orthorhombic Ga5P2Bi3 (space group #44)
functional: r2SCAN
remark: doubtful: it includes the strain energy of another functional's geometry
ΔHf: -0.12 eV per atom

NbMoW2S4Se4 (space group P-6m2)
functional: r2SCAN+rVV10
D(E) averaged from about 0.4 eV below to about 0.4 eV above EF: 0.221 states/eV per atom

zinc blende aluminium arsenide (space group #216), (001) biaxial strain, ε = -0.75%
functional: PET-OMat-S+D3(BJ) (machine-learned potential)
mean atomic volume: 22.6 Å3/atom
experimental value: unstrained AlAs (F-43m): volume 22.67 Å³/atom (diffraction)

tetragonal TiNbSi2 (space group #123)
functional: PBE
D(E) averaged from about 0.2 eV below to about 0.2 eV above EF: 0.634 states/eV per atom
average Fermi velocity: 3.746 10⁵ m/s
G_VRH: 43.22 GPa
Hill-averaged Young's modulus: 117.0 GPa
elastic stiffness coefficient c11: 192.2 GPa
elastic stiffness coefficient c12: 160.2 GPa

monoclinic Ag2In2SeTe3 (space group #5), (001) biaxial strain, ε = -1.2%
functional: PBEsol
ΔE vs. the undeformed cell: 1.725 meV/atom
average in-plane stress (σxx + σyy)/2 (tensile > 0): -0.673 GPa

Pb2HgS2Se (space group P3m1)
functional: PET-MAD-S 1.6 (machine-learned potential)
mean atomic volume: 25.7 Å3/atom

monoclinic In3GaP2As2 (space group #8), biaxially strained by +1.6% in the (010) plane, cell otherwise fixed
functional: WC
ΔE vs. the undeformed cell: 5.874 meV/atom
average in-plane stress (σxx + σyy)/2 (tensile > 0): 2.218 GPa

hexagonal argentous oxide (space group #164)
functional: revPBE+D3(BJ)
bulk modulus K: 115 GPa

GaAl2NP2 (space group P3m1)
functional: PBE
density ρ: 3.193 g/cm^3
average distance from each atom to its closest neighbor: 2.171 Å
lattice parameter a: 3.635 Å
cell parameter along the c axis: 9.075 Å
mean distance d_avg of the 4 nearest atoms from the P site: 2.314 Å

cubic Al4SbAs3 (space group #215), (001) biaxial strain, ε = +0.75%
functional: MACE-MPA-0+D3(BJ) (machine-learned potential)
ΔE vs. the undeformed cell: 0.718 meV/atom
average in-plane stress (σxx + σyy)/2 (tensile > 0): 0.633 GPa

Cu3Au-type TiPt3, at the lattice parameters of TiAl3
functional: SevenNet-0 (machine-learned potential)
bulk modulus K: 215 GPa

hcp Ni (space group P63/mmc), -2.4% biaxial strain in the (11-20) plane
functional: ADP (force field)
remark: without LO-TO splitting
maximum zone-center phonon frequency (no LO-TO splitting): 342 1/cm

hexagonal InVP2Br2 (space group #187), uniaxial [1-100] strain of -3%
functional: LDA
D(E) averaged from about 0.2 eV below to about 0.2 eV above EF: 0.533 states/eV per atom
ΔE vs. the undeformed cell: 3.510 meV/atom
σ_uniaxial (tensile > 0): -1.669 GPa

orthorhombic Co3Ni2Si10 (space group #71), (001) biaxial strain, ε = +2%
functional: GFN1-xTB (tight binding)
mean atomic volume: 14.3 Å3/atom

rhombohedral In2Ga3As3Bi2 (space group #160)
functional: PET-OMat-S (machine-learned potential)
elastic stiffness coefficient c44: 10.53 GPa
Poisson's ratio from the Hill-averaged bulk and shear moduli: 0.370
polycrystalline longitudinal elastic wave velocity vl: 2.975 km s⁻¹
S-wave velocity of the polycrystalline material: 1.349 km s⁻¹
Debye temperature derived from elastic moduli: 146.3 K

orthorhombic FePtPdNi (space group #47), (010) biaxial strain, ε = -1.5%
functional: PBEsol
mean atomic volume: 12.9 Å3/atom

rhombohedral BaCaF4 (space group #166), (11-20) biaxial strain, ε = +1.5%
functional: SCAN
computed band gap Eg: 7.04 eV

tetragonal Cs2Pb2Cl3Br3 (space group #115), (001) biaxial strain, ε = +3%
functional: PBE
computed minimum direct band gap: 1.979 eV
experimental value: unstrained CsPbBr1.5Cl1.5 (alloy, Pnma): band gap 2.72 eV

BaPbSn2O6 (space group P4/mmm), +2.4% shear strain between [100] and [001]
functional: PBEsol
average distance from each atom to its closest neighbor: 2.211 Å
smallest first-neighbour distance of barium: 2.897 Å
longest Ba bond length in the first coordination shell: 2.940 Å

Nb2S3Te (space group Imm2)
functional: r2SCAN+rVV10
remark: doubtful: it includes the strain energy of another functional's geometry
ΔHf: -1.04 eV per atom

trigonal MnFe2 (space group #164), (10-10) biaxial strain, ε = -0.75%
functional: SevenNet-0 (machine-learned potential)
ΔE vs. the undeformed cell: 0.331 meV/atom
average in-plane stress (σxx + σyy)/2 (tensile > 0): -0.603 GPa

LuNbS6, sheet, +1.5% uniaxial strain in its plane, at right angles to a shortest lattice vector
functional: PBEsol
in-plane transverse strain: -0.125 %

monoclinic WSSe (space group #8)
functional: GFN1-xTB (tight binding)
mean atomic volume: 17.9 Å3/atom

tetragonal strontium zirconium oxide (SrZrO3) (space group #127)
functional: PBEsol
G_VRH: 95.09 GPa
Hill-averaged Young's modulus: 236.8 GPa
energy difference ΔE with respect to the Pnma phase: 19.41 meV/atom
Poisson's ratio from the Hill-averaged bulk and shear moduli: 0.245
polycrystalline longitudinal elastic wave velocity vl: 7.171 km s⁻¹
experimental value: SrZrO3 (Pnma): Poisson's ratio 0.25; SrZrO3 (perovskite, Pnma): Young's modulus 170 GPa

Mg3Co5O8 (space group P3m1)
functional: MACE-MPA-0 (machine-learned potential)
remark: not the ground state
lowest zone-center optical phonon frequency (negative if imaginary): 50.26 1/cm

CaGa2 (space group P63/mmc)
functional: rev-vdW-DF2
D(E) averaged from about 0.4 eV below to about 0.4 eV above EF: 0.149 states/eV per atom

monoclinic Y2Sc3GaN6 (space group #8)
functional: MACE-MPA-0+D3(BJ) (machine-learned potential)
G_VRH: 107.2 GPa
Hill-averaged Young's modulus: 265.3 GPa
Poisson's ratio from the Hill-averaged bulk and shear moduli: 0.237
polycrystalline longitudinal elastic wave velocity vl: 7.646 km s⁻¹
S-wave velocity of the polycrystalline material: 4.488 km s⁻¹
Debye temperature derived from elastic moduli: 644.8 K

tetragonal SiGe (space group #119), (001) biaxial strain, ε = -0.8%
functional: GFN1-xTB (tight binding)
mean atomic volume: 22.9 Å3/atom

tetragonal ScSnSe2I (space group #119)
functional: r2SCAN
electron band mass: 0.22 mₑ

cubic Ba2HfZrO6 (space group #225), biaxially strained by -3% in the (001) plane, cell otherwise fixed
functional: PBE
hole effective mass (harmonic mean over directions): 1.120 mₑ

monoclinic CoAg2Cu (space group #10)
functional: EAM (force field)
mean atomic volume: 14.6 Å3/atom

HfPtS4, two-dimensional (2D) nanosheet, in-plane strain: +1.5%, biaxial
functional: RPBE
computed minimum direct band gap: 1.241 eV